DFT results

Formula & Space group & Case & Method & Remark & Result & observed \\
\hline
brownmillerite Sr2In2O5 & - & - & r2SCAN & - & E_form -2.4 eV atom⁻¹ & - \\
cubic BaSeO4 (barium selenate) & No. 216 & - & PBEsol & - & a-axis length 7.582 angstrom; ρ_calc 4.272 g cm⁻³; average nearest-neighbour interatomic distance 1.907 angstrom; smallest first-neighbour distance of barium 3.140 angstrom; longest Ba–neighbour distance in the first coordination sphere 3.140 angstrom & - \\
tetragonal MoAs (molybdenum monoarsenide) & No. 109 & - & r2SCAN & - & E_form -0.2 eV atom⁻¹ & - \\
monoclinic Y2AlN3 & No. 12 & - & r2SCAN+SOC & doubtful: it includes the strain energy of another functional's geometry & E_form -1.5 eV atom⁻¹ & - \\
GeSi5C6 & P3m1 & on the lattice of SnSi5C6 & HSE06 & - & theoretical direct band gap 4.122 eV & - \\
monoclinic SnAs2O7 & No. 14 & - & LDA & - & ⟨d⟩ from the Sn site to its 5 NNs 2.039 angstrom & - \\
orthorhombic ordered Hf0.25Zr0.25Ti0.5O2 & No. 21 & (001)-plane biaxial strain: +4.5% & PBE & - & strain energy E_s 30.16 meV atom⁻¹; average in-plane stress (tensile positive) 8.345 GPa & - \\
cubic rubidium cadmium fluoride & - & - & GW (G0W0 from PBE) & - & theoretical direct band gap 7.401 eV & - \\
tetragonal FeCl2 (ferrous chloride) & No. 136 & (001)-plane biaxial strain: -1.6% & PBE & not the ground state & a-axis length 5.850 angstrom; cell length c 3.630 angstrom; ρ_calc 3.389 g cm⁻³; average nearest-neighbour interatomic distance 2.452 angstrom; smallest first-neighbour distance of chlorine 2.452 angstrom; longest Cl–neighbour distance in the first coordination sphere 2.488 angstrom & unstrained FeCl2 (CdCl2 type, R-3m): density = 3.16 g/cm³ (artificial material) \\
tetragonal Mo4N3 & No. 139 & - & SevenNet-0 (machine-learned potential) & - & mean atomic volume 11 A^3/atom & - \\
orthorhombic Ag12Sn3Sb & No. 25 & - & PET-OMat-S (machine-learned potential) & - & K_0 74 GPa & - \\
trigonal Y3C2Br & No. 164 & (0001)-plane biaxial strain: +1.5% & PBEsol & - & strain energy E_s 5.180 meV atom⁻¹; average in-plane stress (tensile positive) 3.229 GPa & - \\
MnVO4 & Pmn21 & +2.25% shear strain between [100] and [001] & PBE & - & average nearest-neighbour interatomic distance 1.881 angstrom; smallest first-neighbour distance of vanadium 1.862 angstrom; longest V–neighbour distance in the first coordination sphere 2.027 angstrom & - \\
rhombohedral GaSb3Se4Te2 & No. 160 & at the lattice parameters of ScSb3Se4Te2 & LDA & doubtful & near-Fermi-level density of states (DOS, window half-width ≈ 0.2 eV) 0.079 states/eV per atom & - \\
SiO2 & Fd-3m & - & rigid-ion Morse (force field) & - & mean atomic volume 17 A^3/atom & volume = 15.04 Å³/atom (diffraction) \\
tetragonal ZrMoTe8 & No. 89 & - & PBE & - & near-Fermi-level density of states (DOS, window half-width ≈ 0.2 eV) 0.323 states/eV per atom & - \\
trigonal HfZr2N3 & No. 164 & - & PET-MAD-S 1.6 (machine-learned potential) & - & mean atomic volume 12 A^3/atom & - \\
NiFI & - & sheet & HSE06 & - & largest local spin magnetic moment μ_spin 1.586 Bohr magnetons & - \\
tetragonal HfSF2 & No. 123 & - & r2SCAN & - & K_0 103 GPa & - \\
rhombohedral V6ReO12 & No. 148 & - & PBE+U & - & magnetization M 0.1 Bohr magnetons per atom & - \\
hcp Mg & P63/mmc & -3.6% biaxial strain in the (11-20) plane & MACE-MPA-0 (machine-learned potential) & - & mean atomic volume 22 A^3/atom & unstrained Mg (P63/mmc): volume = 23.79 Å³/atom (diffraction) \\
tetragonal ordered Hf0.5Ti0.5CuGe & No. 107 & - & PBE+SOC & - & near-Fermi-level density of states (DOS, window half-width ≈ 0.4 eV) 0.375 states/eV per atom & - \\
half-Heusler TiCoSb & F-43m & -3% biaxial strain in the (111) plane, other dimensions held & PBEsol & - & average nearest-neighbour interatomic distance 2.453 angstrom; smallest first-neighbour distance of titanium 2.448 angstrom; longest Ti–neighbour distance in the first coordination sphere 2.531 angstrom & - \\
HgPbSe2 & P3m1 & - & PBEsol & - & mean atomic volume 33 A^3/atom & - \\
Sc3FeC4 & Immm & - & PBE & - & E_form -0.5 eV atom⁻¹ & - \\
LiSbS2 & R-3m & - & PBE & - & CBM effective mass 0.28 m₀ & - \\
NiPd3 & Pm-3m & - & r2SCAN & - & near-Fermi-level density of states (DOS, window half-width ≈ 0.2 eV) 1.335 states/eV per atom; mean Fermi velocity ⟨v_F⟩ 2.946 10⁵ m/s; spin polarization near the Fermi level -67.52 %; largest local spin magnetic moment μ_spin 1.030 Bohr magnetons & - \\
ferroelectric LiTaO3 & R3c & +1.2% biaxial strain in the (11-20) plane & HSE06@PBE & - & theoretical band gap E_g 5.6 eV & unstrained LiTaO3 (R3c): band gap = 4.7 eV \\
rhombohedral AgAsS2 & No. 148 & - & PBEsol & - & mean atomic volume 20 A^3/atom & volume = 21.44 Å³/atom (diffraction) \\
orthorhombic W3VSi5 & No. 44 & - & PBE & - & mean atomic volume 14 A^3/atom & - \\
WCrO6 & - & sheet & r2SCAN+rVV10 & doubtful & valence band maximum below the vacuum level 9.3 eV & - \\
zinc blende tantalum carbide & - & - & PBEsol & - & elastic tensor component C44 88.14 GPa; Poisson's ratio (Voigt–Reuss–Hill average) 0.344; v_L (polycrystal) 5.480 km/s; transverse wave speed c_T in a polycrystalline solid 2.675 km/s; Debye temperature derived from elastic moduli 373.2 K & TaC (Fm-3m): Debye temperature = 616 K (calorimetric, per gram-atom of alloy, low-temperature heat capacity); TaC (face centered cubic, Fm-3m): Poisson's ratio = 0.24 \\